H3CuZnO3Cl in #11, V_{H}^× (site 1 of 2), 36-atom cell by r²SCAN → mean outward relaxation of the nearest neighbours around the defect 0.201 Å, largest atomic shift in the host crystal 0.233 Å
Ga4As2PBi in #111 by HSE → calculated bandgap energy 0.39 eV
GaIn5P4Sb2 in #21, Sb_{P}^×, 24-atom cell, from the pure elements by r²SCAN → defect formation energy 0.46 eV
Mg4CsAs3 in #123 by GGA-PBEsol → mean atomic volume 26.5 A^3/atom
SnPb4Se4Te (010) in #8, 4.3 Å film by HSE → calculated bandgap energy 1.84 eV; vs experiment: bulk SnPb4Se4Te (alloy, Fm-3m): band gap 0.14 eV (300 K, handbook value)
AuLa2LiO2Se2 in #115, V_{Au}^×, 32-atom cell by GGA-PBEsol → calculated max. energy gap near EF 1.479 eV, calculated energy of the lowest unoccupied state relative to the highest occupied state 0.000 eV
Cu4Pt3 in #160 by GGA-PBEsol → E_f -0.07 eV per atom
Al3Ga5Se4S4 in #156 by GW (G₀W₀@r2SCAN) → calculated max. energy gap near EF 1.841 eV, calculated energy of the lowest unoccupied state relative to the highest occupied state 1.841 eV
TiZrGe4O12 in #5 by HSE → lattice parameter along the a axis 10.13 Å, lattice parameter b 9.099 Å, lattice parameter c 5.624 Å
Al4Co2CuRu in #139, Cu_{Ru}^×, 32-atom cell, from the pure elements by vdW-DF2 → defect formation energy 1.11 eV
Bi2Ca2SbPO8 in #8 by r²SCAN → CBM effective mass 0.96 m0
Fe2Y3Ge7 in #10, Si_{Ge} (site 4 of 4), 1 in 14 by r²SCAN → lattice parameter along the a axis 4.180 Å, lattice parameter b 4.185 Å, lattice parameter c 12.64 Å, average distance from the dopant site to its 2 nearest neighbors 2.218 Å, relative change in volume per atom -0.668 %
K3ReC4N4O2 in P-1 by HSE → lattice parameter along the a axis 6.448 Å, lattice parameter b 7.008 Å, lattice parameter c 7.517 Å
CuScOS (101) in #129, 9.9 Å film by r²SCAN → conduction band minimum below the vacuum level 3.00 eV
CuCo2Zr3 (110) in #123, 6.7 Å film by MACE-MPA-0 (machine-learned potential) → surface energy 1.48 J m-2
Ni2Ti4P3 (010) in #38, 5.4 Å film by r2SCAN+rVV10 → surface energy 2.58 J m-2
ZrNiP2 (100) in #129, 5.4 Å film by GGA-PBEsol → surface energy 1.84 J m-2
AgHg2BSe4 in I-4 by HSE → calculated bandgap energy 0.41 eV
Fe3Ta2La (110) in #123, 8.6 Å film by optPBE-vdW → density of states within about 0.2 eV of the Fermi energy 1.208 states/eV per atom, spin polarization around the Fermi energy -39.53 %, maximum spin magnetic moment on a single atom 1.504 Bohr magnetons
niobium monosulfide in #156, Ba_{Nb}, 1 in 18 by r2SCAN+SOC → density of states within about 0.4 eV of the Fermi energy 0.609 states/eV per atom
Pt3Co, (111)-oriented film, about 11 Å thick, with Fe for the outermost Co by r²SCAN → net spin moment 0.91 Bohr magnetons per atom
AlCu5 (10-10) in #189, 7.6 Å film by r2SCAN+D4 → surface energy 2.11 J m-2
BaRuV2O8 in P-3m1, (10-10) surface, 14.3 Å film by r²SCAN → nearest-neighbor distance averaged over all atoms 1.786 Å, distance between the top and bottom atomic planes of the slab 12.49 Å, separation of the closest pair of atoms 1.628 Å
InRh3Mg3 in #166, Ir_{Rh}, 1 in 12 by GGA-PBEsol → density of states within about 0.4 eV of the Fermi energy 0.308 states/eV per atom